First-principles data

Experiment gives KBSi2O6 (P212121) at ambient pressure a volume of 12.23 Å³/atom (diffraction). At the r2SCAN level, KBSi2O6 (P212121) (at 1.5 GPa) shows a mean atomic volume of 12.0 Å³/atom.
Experiment gives BaTiO3 (Pm-3m) a band gap of 3.41 eV (thermal gap from high-temperature equilibrium conductivity (above 600 C), conductivity minimum vs PO2). At the PBEsol0 level, cubic perovskite BaTiO₃ shows a theoretical smallest direct gap of 3.884 eV.